formula, symmetry, system, lab value, method, remark, result
WC-type NbN, "P6̄m2, #187", "neutral H interstitial, 36-atom supercell at -0.8% equibiaxial strain parallel to (0001), N-rich growth conditions", -, r²SCAN, -, defect formation energy 0.84 eV
fluorite-type SrCl₂, "Fm3̄m, #225", "(1 1 0) surface, thickness t = 7.3 Å", -, HSE06@PBE, -, E_vac − E_VBM 6.95 eV
CoNiGeSi, "Pmn2₁, #31", "(0 1 0) surface, thickness t = 15.9 Å", -, PET-OMat-S (machine-learned potential), -, E_surf 1.84 J/m^2
LiCuO₂, "C2/m, #12", "(1 0 0) surface, thickness t = 10.0 Å", -, SevenNet-0 (machine-learned potential), -, E_surf 0.18 J/m^2
NiCuIn, "P3m1, #156", -, -, PBE, -, V/N 14.8 Å³/atom
monoclinic AlGaO₃, -, "Zn-on-Al substitution, 16.7% Zn substitution", -, PBE, -, a 12.38 angstrom; lattice parameter b 3.046 angstrom; c-axis length 5.785 angstrom; mean distance between the dopant and its 4 nearest neighbours 1.939 angstrom; relative change in mean atomic volume 1.823 %
BaTaS3, P63/mmc, "(10-10) surface, 12.0 Å film", -, PBEsol, -, work function 2.96 eV
HfNiSi₂, "Pmn2₁, #31", "(1 0 0) surface, thickness t = 5.7 Å", -, PBEsol, -, work function 4.31 eV
GeSiO₄, "Cc, #9", -, -, PBE, -, a 11.64 angstrom; lattice parameter b 8.477 angstrom; c-axis length 5.140 angstrom; β angle of the conventional unit cell 115.3 degrees
fluorite CdF₂, -, "(1 1 1) surface, thickness t = 19.0 Å", bulk CdF2 (Fm-3m): smallest direct gap 8.4 eV, PBEsol, -, computed lowest direct bandgap 3.146 eV
Ti₂NbN₃, "I4/mmm, #139", "Mo-on-Nb substitution, 1-in-5 replacement", -, PET-MAD-S 1.6 (machine-learned potential), -, substitution energy E_sub 1.76 eV
BiSbSTe₂, "R3m, #160", "atomically thin sheet, 1 monolayer", -, PBE+D3(BJ), doubtful, electron affinity χ 4.27 eV
B32 LiGa, -, "neutral Ga-on-Li antisite, 32-atom cell, Li-rich growth conditions", -, PBEsol, -, defect formation energy 1.74 eV
AgNO₂, "Imm2, #44", "atomically thin sheet, 1 monolayer", -, PBE0@PBE, -, computed band gap Eg 3.29 eV
Ni₂Al₅, "R3̄m, #166", "(112̄0) surface, thickness t = 5.7 Å", -, r²SCAN, "doubtful: the k-mesh, or the interpolation on it, may be too coarse", density of electronic states g(E) within roughly 0.2 eV on either side of the Fermi level 0.592 states/eV per atom
SnGe₂, "P3m1, #156", "In-on-Sn substitution (site 2 of 2), 1-in-8 replacement", -, PBEsol, -, substitution energy E_sub 0.28 eV
LaSH, "P4/nmm, #129", "(1 0 0) surface, thickness t = 4.1 Å", -, PBE, -, computed band gap Eg 2.48 eV
Ag3AsO4, P-43n, "Si substituting for As, 1 in 4", -, PBE, -, a 6.178 angstrom; mean distance between the dopant and its 4 nearest neighbours 1.665 angstrom; relative change in mean atomic volume -2.555 %
ReAl₆, "Cmcm, #63", "Ga-on-Al substitution (site 2 of 3), 1-in-24 replacement", -, r²SCAN, doubtful: it includes the strain energy of another functional's geometry, substitution energy E_sub 0.13 eV
In₂Ga₃AlN₆, "P3m1, #156", "Pb-on-In substitution (site 2 of 2), 1-in-8 replacement", -, PBEsol, doubtful, net magnetic moment of the simulation cell (spin only) 0.125 μB; largest single-site spin moment (m_max) 0.030 μB
CaNiGeH, P4/nmm, "Ga substituting for Ge, 12.5% Ga", -, PBEsol, -, density of electronic states g(E) within roughly 0.4 eV on either side of the Fermi level 0.382 states/eV per atom
VNbN₂, "P3m1, #156", "(112̄0) surface, thickness t = 9.3 Å", -, PBEsol, -, density of electronic states g(E) within roughly 0.2 eV on either side of the Fermi level 0.755 states/eV per atom
LiCuO, "C2/m, #12", "neutral Cu-on-Li antisite (5-fold site), 24-atom supercell, referenced to the pure elements", -, PBE, -, defect formation energy 1.90 eV
NbSTe, "R3m, #160", "atomically thin sheet, 1 monolayer", -, PBE, -, density of electronic states g(E) within roughly 0.2 eV on either side of the Fermi level 1.109 states/eV per atom